Calculated properties

HSE06+D3 run on monoclinic NH4SnF3 [#8] finished: computed band gap = 4.7 eV
HSE06 run on Li4InI5 [I4/m] finished: computed least direct gap = 2.65 eV
r2SCAN with independent particles and r2SCAN's gap, where absorption reaches 1 per μm run on monoclinic strontium gold oxide Sr2AuO3 [#12] finished: photon energy at which absorption reaches 1 per μm = 1.63 eV
r2SCAN+rVV10 run on rhombohedral BiOI [#166] finished: magnetic moment = 0.0 μB/atom
r2SCAN, quasi-harmonic to first order run on cubic Li3In intermetallic [#225] finished: mean linear thermal expansion at 300 K by r2SCAN = 34.1 10⁻⁶/K, mean Grüneisen parameter at 300 K by r2SCAN = 1.22, thermal pressure coefficient at 300 K by r2SCAN = 2.46 MPa/K
PBEsol, Reuss's bound at 300 K run on Ti2ZnC [P63/mmc] finished: Reuss bulk modulus at 300 K by PBEsol = 125 GPa
GGA-PBE run on rhombohedral potassium palladium zinc sulfide KPd3ZnS2 [#166] finished: magnetic moment = 0.0 μB/atom
r²SCAN run on tetragonal CoPdBe2 intermetallic [#123] finished: density = 7.80 g/cm³, energy above competing phases = 1 meV/atom, cohesive energy = 4.50 eV/atom, states at Fermi level = 0.28 per eV per atom
r²SCAN run on tetragonal Na3Hg2 intermetallic [#136] finished: volume = 27 Å³/atom [experiment: volume = 27.57 Å³/atom (193 K, diffraction)]
r²SCAN run on tetragonal MgAl2SiP4 [#82] finished: density = 2.31 g/cm³, energy above competing phases = 38 meV/atom
HSE06 run on hexagonal LuHSe [#187] finished: computed least direct gap = 2.72 eV
HSE06 run on claudetite II (As2O3) finished: computed band gap = 5.2 eV [experiment: band gap = 4.0 eV (monoclinic)]
r2SCAN+rVV10 run on orthorhombic barium copper phosphide BaCu2P4 [#70] finished: formation energy = -0.6 eV/atom
HSE06 run on NaAgSe [Pca21] finished: computed band gap = 1.4 eV
a learned potential, on a structure that the potential relaxed and DFT didn't run on monoclinic lanthanum bismuth sulfide LaBi3S6 [#11] finished: volume by a learned potential, on a structure that it relaxed and DFT didn't = 24.87 Å³ per atom
a learned potential, quasi-harmonic to first order, on a structure that the potential relaxed and DFT didn't run on triclinic potassium strontium lead oxide K2Sr2PbO5 [#2] finished: mean linear thermal expansion at 300 K by a learned potential = 13.7 10⁻⁶/K, mean linear thermal expansion from 300 to 1000 K by a learned potential = 14.9 10⁻⁶/K, mean Grüneisen parameter at 300 K by a learned potential = 1.43, thermal pressure coefficient at 300 K by a learned potential = 3.15 MPa/K
r²SCAN run on Nb2Be3 [Fdd2] finished: density = 5.79 g/cm³, energy above competing phases = 28 meV/atom, cohesive energy = 5.04 eV/atom, states at Fermi level = 0.57 per eV per atom
r2SCAN+rVV10 run on monoclinic barium nitride BaN2 [#15], species: N2 finished: energy to give off N2 = 1.72 eV per molecule, mass that the first step gives off as N2 = 12.7 %
r2SCAN+rVV10 run on BaZnSbF [P4/nmm] finished: width of the hyperbolic range of photon energy = 0.04 eV, chroma C* = 12, lightness L* = 65, redness a* = 3, yellowness b* = -11, share of sunlight that a flat surface absorbs = 69 %
r2SCAN+D4 run on rhombohedral bismuth bromide BiBr3 [#148] finished: density-of-states mass of the electrons = 1.07 mₑ, electrons' least distance to the next band, among the states near their edge = 0.59 eV, electron mass in the lightest direction = 0.58 mₑ, electron mass in the heaviest direction = 4.60 mₑ, electrons' distance to the next band at their edge = 0.84 eV, density-of-states mass of the holes = 5.36 mₑ
r2SCAN+rVV10 run on hexagonal copper niobium oxide CuNbO2 [#187] finished: formation energy = -1.9 eV/atom
HSE06 run on monoclinic NaSbO2 [#15] finished: computed least direct gap = 2.72 eV, density = 4.47 g/cm³, energy above competing phases = 19 meV/atom
r2SCAN+rVV10 run on rhombohedral Pd2Te4Se3 [#146] finished: width of the hyperbolic range of photon energy = 0.00 eV, chroma C* = 2, lightness L* = 90, redness a* = 0.00, yellowness b* = 2, least plasma energy over polarisations = 4.15 eV
r²SCAN run on Na4Al3Si3O12Cl [P-43n] finished: hydrostatic piezoelectric coefficient = 0.0 pC/N, largest piezoelectric shear coefficient = 6.8 pC/N, largest coupling of a shear thickness vibration = 3.8 %